First-principles data

Within HSE06, cubic InPd2 [Fd-3m] is found to have a theoretical energy gap of 0.00 eV.

orthorhombic CrIrO4 [Cmmm] was studied in LDA, where its theoretical energy gap equals 0.00 eV.

cubic Mo6GeSi [Pm-3] was studied in HSE03, where its theoretical energy gap equals 0.00 eV.

hexagonal Ti5ZrO6 [P-62m] was studied in PBEsol, where its theoretical energy gap equals 0.00 eV.

Within PBEsol, LaLuO3 [P-6m2] is found to have a theoretical energy gap of 1.76 eV. Measurements on LaLuO3 (perovskite, Pnma) find an optical gap of 5.6 eV.

orthorhombic KO8 [F222] was studied in LDA, where its theoretical energy gap equals 0.00 eV.

Within LDA, BaSrWMoO8 [I-4] is found to have a theoretical energy gap of 4.15 eV.

Within HSE06, rhombohedral MgGeS2 [R-3m] is found to have a theoretical energy gap of 1.52 eV.

hcp argon (at p = 4 GPa) was studied in PBE0-1/3, where its theoretical energy gap equals 12.42 eV. Measurements on Ar (fcc, Fm-3m) at ambient pressure find a band gap of 14.2 eV.

rhombohedral Ba2SSe [R-3m] was studied in PBEsol, where its theoretical energy gap equals 1.89 eV.

Within rev-vdW-DF2, As3GaN4 [P-4m2] is found to have a theoretical energy gap of 0.00 eV.

monoclinic Al6ZnMg2 [C2/m] was studied in optPBE-vdW, where its theoretical energy gap equals 0.00 eV.

Within HSE06, cubic ScBa2SbO6 [Fm-3m] (constrained to the Ba2GaSbO6 lattice) is found to have a theoretical energy gap of 6.05 eV. When unstrained ScBa2SbO6 (Fm-3m) is measured, the band gap is 4.2 eV (powder, diffuse reflectance).

CaRu3SnGe [P-6m2] was studied in PBEsol+DMFT, where its theoretical energy gap equals 0.00 eV.

monoclinic RhInLi2O4 [P2/m] was studied in DD-r2SCANH, where its theoretical energy gap equals 3.87 eV.

Within PBEsol+DMFT, trigonal CrAu2O2 [P-3m1] (+1% biaxial (0001) strain at constant perpendicular cell length) is found to have a theoretical energy gap of 0.00 eV.

CsRbK2Br4 [P2/m] was studied in DSH, where its theoretical energy gap equals 7.61 eV.

Within AM05, TaWTiRu [F-43m] is found to have a theoretical energy gap of 0.00 eV.

rhombohedral GaAl4P4Bi [R3m] was studied in PBEsol, where its theoretical energy gap equals 0.00 eV.

Within r2SCAN+rVV10, CdI2-type hafnium diselenide is found to have a theoretical energy gap of 0.81 eV. Experimentally, it has a band gap of 1.1 eV.

Within MGGAC, rhombohedral AlSc2Y2N5 [R-3m] is found to have a theoretical energy gap of 0.82 eV.

B20 rhodium silicide [P213] was studied in PBEsol, where its theoretical energy gap equals 0.00 eV.

trigonal AlGa2BP4 [P3m1] ((10-10)-plane biaxial strain: +3%) was studied in LDA, where its theoretical energy gap equals 0.44 eV.

Within HISS+SOC, trigonal Zn2SeTe [P3m1] is found to have a theoretical energy gap of 1.51 eV. In experiments on ZnSe0.5Te0.5 (alloy, F-43m), the band gap is 2.3 eV.

Within HSE06, tetragonal InLi2AsS4 [I-42m] is found to have a theoretical energy gap of 1.58 eV.

monoclinic LuHg2AgSe2S2 [Cm] was studied in HSE06, where its theoretical energy gap equals 0.83 eV.

tetragonal CaCs2Cl4 [I4/mmm] was studied in PBEsol+D3, where its theoretical energy gap equals 5.26 eV.

Within DD-r2SCANH, monoclinic GeBiTe2Se [C2] (+1% biaxial (001) strain at constant perpendicular cell length) is found to have a theoretical energy gap of 0.82 eV.

trigonal Mo3TaSe7Te [P3m1] (at p = 3 GPa) was studied in BEEF-vdW, where its theoretical energy gap equals 0.00 eV.

tetragonal Al3GaIn4As8 [P-4m2] (constrained to the In4GaAl3Sb8 lattice) was studied in HSE06, where its theoretical energy gap equals 0.00 eV.

orthorhombic ZrHfB2 [Amm2] was studied in optB86b-vdW, where its theoretical energy gap equals 0.00 eV.

tetragonal PtAgMg2Sb2 [P-4m2] was studied in r2SCAN, where its theoretical energy gap equals 0.00 eV.